{"formula": "SrCu2B2O6", "sg": "#140", "case": "Al_B defect, 1 out of 8", "xc": "HSE12s", "remark": "not the ground state", "theoretical widest gap near the Fermi level [eV]": 4.550, "theoretical gap between filled and empty levels [eV]": 4.550, "net spin moment of the cell [μB]": 8, "largest spin moment on one atom [μB]": 0.810}
{"formula": "MnCo3", "sg": "I4/mmm", "case": "(100) surface, 8.6 Å film", "xc": "HSEsol", "density of states within about 0.2 eV of the Fermi level [states/eV per atom]": 0.236, "spin polarisation near the Fermi level [%]": 4.24, "largest spin moment on one atom [μB]": 4.096}
{"formula": "BaAgZn2", "sg": "R3m", "case": "(11-20) surface, 4.5 Å film", "xc": "PBEsol", "work function [eV]": 3.0}
{"formula": "AsNF2", "sg": "#36", "xc": "PET-MAD-S 1.6+D3(BJ) (machine-learned potential)", "formation energy [eV/atom]": -1.1}
{"formula": "ScGe2", "sg": "#63", "case": "(100) face, 5.8 Å thin film", "xc": "HISS", "theoretical band gap [eV]": 0.0, "experiment": "bulk ScGe2 (Cmcm): band gap 0 eV (a metal, no gap)"}
{"formula": "Zr3MoC2N2", "sg": "Cm", "case": "(010) surface, 8.0 Å film", "xc": "TM", "density of states within about 0.2 eV of the Fermi level [states/eV per atom]": 0.432}
{"formula": "GeSSe", "case": "As_Se defect in a sheet, doped with 12.5% arsenic", "xc": "r²SCAN", "height between the outermost atoms [Å]": 3.174, "mean distance from the doped site to its 2 nearest neighbours [Å]": 2.501, "change in area per atom [%]": 1.172}
{"formula": "CsAg3F6", "sg": "#1", "case": "Cd_Ag defect (site 1 of 3), 1 out of 9", "xc": "HSE06", "theoretical widest gap near the Fermi level [eV]": 1.495, "theoretical gap between filled and empty levels [eV]": 1.478, "net spin moment of the cell [μB]": 1, "largest spin moment on one atom [μB]": 0.593}
{"formula": "ordered MoGe0.75Si1.25", "sg": "#99", "xc": "r²SCAN", "density of states within about 0.4 eV of the Fermi level [states/eV per atom]": 0.128}
{"formula": "Na3Sr3Sb2Bi", "sg": "P-62m", "case": "(10-10) surface, 21.3 Å film", "xc": "HSE06", "ionization potential [eV]": 3.0}
{"formula": "HfZrS2Se2", "sg": "#8", "case": "2D sheet, 3 monolayers", "xc": "HSE06+D3", "mean distance to the nearest neighbour [Å]": 2.578, "height between the outermost atoms [Å]": 15.55, "mean spacing of the layers [Å]": 6.157}
{"formula": "Cd2ZnTe3", "sg": "#5", "case": "(100) face, 6.7 Å thin film", "xc": "HSE06", "theoretical smallest direct gap [eV]": 2.356}